Simulation summary

According to r2SCAN, Pt3NiNb4 (Fmm2, No. 42) has an average volume per atom of 15.8 Å^3/atom. At the r2SCAN+rVV10 level, Zr2N2O (I4/mmm, No. 139) shows an average volume per atom of 17.7 Å^3/atom. At the r2SCAN level, Pd4TaMg3 (P4/mmm, No. 123) shows an average volume per atom of 15.7 Å^3/atom. According to r2SCAN+D3(BJ), TiHf2O6 (P4_2/mnm, No. 136) has an average volume per atom of 11.7 Å^3/atom. At the GAM level, HgInAg6Mg4 (P2/m, No. 10) shows an average volume per atom of 20.0 Å^3/atom. According to r2SCAN, ScAg3As2O8 (C2/m) has an average volume per atom of 13.4 Å^3/atom. At the PBEsol level, Ge4S2SeTe (R3m) shows an average volume per atom of 21.6 Å^3/atom. At the r2SCAN level, RuPt4Al2 (I4mm) shows an average volume per atom of 14.9 Å^3/atom. At the PBEsol level, Mo2WNb3 (Cmmm, No. 65) shows an average volume per atom of 16.3 Å^3/atom. According to r2SCAN, β-copper pyrovanadate (C2/c, No. 15) (remark: not the ground state) has an average volume per atom of 13.3 Å^3/atom. As measured, it has a volume of 13.30 Å³/atom (diffraction). At the Stillinger-Weber (force field) level, Hg3S2Se (Cmc21) shows an average volume per atom of 26.1 Å^3/atom. At the PET-OMat-S (machine-learned potential) level, SrB2C2 (I4/mcm) shows an average volume per atom of 12.0 Å^3/atom. According to HSE06, NbTaHf2N2 (P4mm, No. 99) has an average volume per atom of 14.1 Å^3/atom. At the PBEsol level, RbKAuBr4 (Pmmm) shows an average volume per atom of 34.9 Å^3/atom. According to r2SCAN, AuPd3Sb8 (R-3, No. 148) has an average volume per atom of 23.6 Å^3/atom. At the AM05 level, Ba4S3O (P-43m) shows an average volume per atom of 37.5 Å^3/atom. According to HSE06, CdGePAs (I2_12_12_1, No. 24) has an average volume per atom of 23.9 Å^3/atom. According to HSE06+D3(BJ), As4S3O (P1, No. 1) has an average volume per atom of 20.8 Å^3/atom. At the HSE06 level, In3BP4 (Pmm2, No. 25) shows an average volume per atom of 21.5 Å^3/atom. At the PET-MAD-S 1.6+D3(BJ) (machine-learned potential) level, Al4GaAs4Sb (I-4m2, No. 119) shows an average volume per atom of 23.8 Å^3/atom. At the MACE-MPA-0 (machine-learned potential) level, Pt2MgSi2 (C2/m, No. 12) shows an average volume per atom of 16.7 Å^3/atom. According to PET-OMat-S (machine-learned potential), Zn4Ag (Immm, No. 71) has an average volume per atom of 15.6 Å^3/atom. According to HSE06, wolframite nickel tungstate (remark: not the ground state) has an average volume per atom of 10.7 Å^3/atom. In the lab, NiWO4 (P2/c) shows a volume of 10.65 Å³/atom (diffraction). According to HSE12, Co6CuAg (Pmm2) has an average volume per atom of 13.3 Å^3/atom. At the MACE-MPA-0 (machine-learned potential) level, Ga2BAs3 (I-4m2) shows an average volume per atom of 20.2 Å^3/atom. At the r2SCAN level, K2SBr3Cl3 (Fmm2, No. 42) shows an average volume per atom of 28.2 Å^3/atom. According to EAM (force field), Ni2CuPt6WMo2 (Cmmm, No. 65) has an average volume per atom of 14.4 Å^3/atom. According to PBEsol, FeMnYGe2 (F222, No. 22) has an average volume per atom of 15.8 Å^3/atom. According to Stillinger-Weber (force field), CdHg4SeS3Te (C222) has an average volume per atom of 27.1 Å^3/atom. According to HSE06, monoclinic Cu2SiS3 (Cc, No. 9) has an average volume per atom of 17.7 Å^3/atom. According to PET-OMAD-S+D3(BJ) (machine-learned potential), InAl4GaTe3Se3 (Cm) has an average volume per atom of 26.4 Å^3/atom. At the PBEsol level, KTlCdSiS4 (I222) shows an average volume per atom of 23.5 Å^3/atom.